DFT results

With GGA-PBE, we obtain for NdFe2Al10 (space group Cmcm, orthorhombic) a lattice constant a of 8.979 Å, a lattice constant b of 10.18 Å and a lattice constant c of 9.043 Å. Experimentally, it has a = 9.015, b = 10.216, c = 9.079 Å (295 K, neutron powder diffraction, on the paper's own axes).